rhombohedral AgFeOSe (R3m, #160) was studied in SCAN, where its total magnetic moment per atom equals 1.08 μ_B/atom.

InGaAl2As3Sb (P21) (at 1.5 GPa) was studied in DFT-HSE06, where its calculated direct band gap equals 1.509 eV.

2H-CSi (P6_3mc, #186) was studied in PBE+D4, where its B0 equals 220 GPa. In the lab, CSi (phase not stated) shows a bulk modulus of 220 GPa (approximate).

Within DFT-r2SCAN, WMo3Te8 (Pmm2) (remark: doubtful: it includes the strain energy of another functional's geometry) is found to have a formation energy from the elements of -0.23 eV/atom.

corundum-type Ga2O3 (uniaxial strain ε = +1% along [0001]) was studied in GLLB-SC, where its hole effective mass mh* harmonically averaged over directions equals 1.534 m₀.

cubic CrH2 (Fm-3m, #225) was studied in DFT-r2SCAN (remark: not the ground state; doubtful), where its Voigt–Reuss–Hill shear modulus equals 64.68 GPa, its VRH-averaged elastic modulus E equals 155.4 GPa, its elastic stiffness coefficient c11 equals 169.6 GPa, its elastic stiffness coefficient c12 equals 45.24 GPa, its elastic stiffness coefficient c44 equals 66.42 GPa and its ν (Hill average) equals 0.201.

Within DFT (LDA), hexagonal Mn3Te3Tl (P6_3/m, #176) is found to have a total magnetic moment per atom of 0.44 μ_B/atom.

Within rev-vdW-DF2, HfZrWSe6 (P3m1) is found to have a formation energy from the elements of -0.95 eV/atom.

Within DFT-PBE, orthorhombic ordered Ta1.5Nb1.5Si2 (Amm2, #38) (under biaxial strain of +1.6% in the (001) plane) is found to have a V/N of 16.3 Å^3/atom.

Within DFT-PBE, orthorhombic KLaO6Ti2 (Pmm2, #25) (ε = +2.4% along [001], all other strain components zero) is found to have an average nearest-neighbor distance ⟨dNN⟩ of 2.056 Å, a shortest Ti nearest-neighbour distance of 1.831 Å and a maximum first-shell Ti–neighbour separation r_max of 2.291 Å.

rhombohedral C2CuFeO6 (R-3, #148) (under biaxial strain of -0.75% in the (0001) plane) was studied in DFT-PBE, where its V/N equals 9.8 Å^3/atom.

CoNi2Cu2 (R3m) (-1.5% biaxial strain in the (0001) plane) was studied in MACE-MPA-0 (machine-learned potential), where its strain energy Es equals 6.285 meV per atom and its mean in-plane stress σ∥ (positive = tensile) equals -6.201 GPa.

Within DFT-r2SCAN, rhombohedral NSiTiZr (R3m, #160) is found to have a formation energy from the elements of -1.13 eV/atom.

Within SevenNet-0 (machine-learned potential), triclinic B4Nb2ScV (P1, #1) (P1 chemical order, 59% hetero-pairs) is found to have a V/N of 11.3 Å^3/atom.

tetragonal NbO6RuSr2 (P4/mmm, #123) (uniaxial strain ε = +2% along [110]) was studied in PW91, where its DOS near EF (about ±0.2 eV) equals 0.240 states/eV per atom, its spin polarisation in the vicinity of the Fermi level equals -49.55 % and its maximum local spin moment equals 0.885 μ_B.

orthorhombic Ga5NSb4 (Imm2, #44) was studied in DFT-PBE, where its formation energy from the elements equals -0.03 eV/atom.

Within revPBE, PbCaTiSnO6 (I-4) (remark: doubtful) is found to have a hole effective mass mh* harmonically averaged over directions of 1.609 m₀.

Within DFT-PBEsol, tetragonal Mg4P2PbSb2 (P4/mmm, #123) is found to have a V/N of 26.4 Å^3/atom.

Within HSE06@PBE, chalcopyrite As2MgSi is found to have a calculated energy band gap of 1.84 eV. As measured, it has a band gap of 1.83 eV.

Within PBE+D3(BJ), hexagonal BiCdFHg (P-6m2, #187) is found to have a calculated density of 7.713 g/cm³, an average nearest-neighbor distance ⟨dNN⟩ of 2.783 Å, a unit-cell edge length a of 4.820 Å, a unit cell dimension c of 5.788 Å and a mean Bi-site bond distance (CN = 5) of 2.827 Å.

A sheet of HfZrTe2Se2 (+0.8% biaxial strain in its plane) was studied in DFT-r2SCAN, where its electron affinity χ equals 4.86 eV.

Within AM05, cubic Ge2HfO6Ti (Fm-3m, #225) is found to have an electron effective mass m* of 0.28 m₀.

Within PBE+D2, hexagonal GeSb4Te7 (P-3m1) is found to have a calculated direct band gap of 0.228 eV.

spinel CuS4V2 (at p = 1.5 GPa) was studied in SCAN, where its total magnetic moment per atom equals 0.43 μ_B/atom.

Within DFT-PBE, trigonal Fe2IrNi (P3m1, #156) is found to have a calculated density of 12.04 g/cm³, an average nearest-neighbor distance ⟨dNN⟩ of 2.561 Å, a unit-cell edge length a of 2.628 Å, a unit cell dimension c of 16.72 Å and a mean Fe-site bond distance (CN = 12) of 2.611 Å.

rhombohedral AsSe3Tl3 (R3m, #160) was studied in DFT-r2SCAN, where its unit-cell edge length a equals 10.08 Å, its unit cell dimension c equals 7.193 Å, its calculated density equals 7.282 g/cm³ and its average nearest-neighbor distance ⟨dNN⟩ equals 2.733 Å. When AsSe3Tl3 (R3m) is measured, a = 9.87, c = 7.094 Å (diffraction) and the density is 7.7 g/cm³.

beta-GaSe (at p = 0.5 GPa) was studied in DFT (LDA), where its hole effective mass mh* harmonically averaged over directions equals 0.187 m₀. In the lab, GaSe (hexagonal, P63/mmc) at ambient pressure shows a hole mass of 0.2 m_e (along c).

KLaRu2O6 (Imm2) was studied in DFT-r2SCAN, where its total magnetic moment per atom equals 0.40 μ_B/atom.

Within DFT (LDA), monoclinic As4Ba3Sn2 (P2_1/c, #14) (uniaxial strain ε = +1.2% along [001]) is found to have a V/N of 31.7 Å^3/atom. In experiments on unstrained As4Ba3Sn2 (P21/c), the volume is 32.65 Å³/atom (diffraction).

Within DFT-r2SCAN, LiAg3Cl4 (P-43m) is found to have a V/N of 25.0 Å^3/atom.

CuScSn2O6 (Pmm2) was studied in DFT-r2SCAN (remark: doubtful: it includes the strain energy of another functional's geometry), where its formation energy from the elements equals -1.94 eV/atom.

Within MACE-MPA-0 (machine-learned potential), triclinic HgK (P-1, #2) ((001)-plane biaxial strain: +3%, cell clamped out of plane) is found to have a strain energy Es of 3.906 meV per atom and a mean in-plane stress σ∥ (positive = tensile) of 0.480 GPa.